Crystal, Symmetry, System, Functional, Result, lab value
monoclinic sodium hexafluoroaluminate, -, -, r2SCAN, lattice constant a 5.358 Å; lattice constant b 5.583 Å; lattice constant c 9.364 Å, "a = 5.392, b = 5.601, c = 7.756 Å (monoclinic alpha phase, powder, 5 K, P21/n setting, neutron diffraction, on the paper's own axes)"
InGaS2Se, Cmc21, "sheet, 2 layers", r2SCAN+D3(BJ)-ATM, computed band gap 2.20 eV, -